We ran PET-OMat-S (machine-learned potential) on TiV3C2AsP (space group Cm) and found that its mean atomic volume is 11.9 Å³/atom. When Ti4Ru2Ir (space group P-1) is calculated with r2SCAN, the mean atomic volume is 14.7 Å³/atom. We ran optB86b-vdW on tetragonal AsKNa<sub>2</sub>O<sub>4</sub> (space group I-42m) and found that its mean atomic volume is 15.1 Å³/atom. We ran r2SCAN on orthorhombic MgPb<sub>2</sub>SSe<sub>2</sub> (space group Imm2) and found that its mean atomic volume is 25.6 Å³/atom. When TaNi3Pd3Al (space group Fmm2) is calculated with r2SCAN, the mean atomic volume is 13.3 Å³/atom. When zircon-type HfO<sub>4</sub>Si is calculated with OFR2, the mean atomic volume is 10.7 Å³/atom. As measured, it has a volume of 10.73 Å³/atom (diffraction). When RbNaCuP (space group P21/m) is calculated with HSE06, the mean atomic volume is 26.6 Å³/atom. When rhombohedral Br<sub>2</sub>Zr (space group R-3) is calculated with r2SCAN, the mean atomic volume is 28.3 Å³/atom. When Cd2SiF8 (space group C2/m) is calculated with PBEsol, the mean atomic volume is 12.7 Å³/atom. When tetragonal As<sub>2</sub>BaLi<sub>2</sub> (space group I4/mmm) is calculated with PBEsol, the mean atomic volume is 21.3 Å³/atom. We ran r2SCAN on monoclinic AuCl<sub>2</sub>K (space group C2/m) and found that its mean atomic volume is 37.5 Å³/atom. When orthorhombic CuInSe<sub>4</sub>Sn (space group Imma) is calculated with HSE06, the mean atomic volume is 24.2 Å³/atom.